Benchmark for Sm2SCl4 (C2/c)

Volume
- calculated, DFT-r2SCAN: 24.4 Å³/atom
- calculated, DFT-PBE: 24.87 Å³/atom
- expt.: 24.13 Å³/atom (diffraction)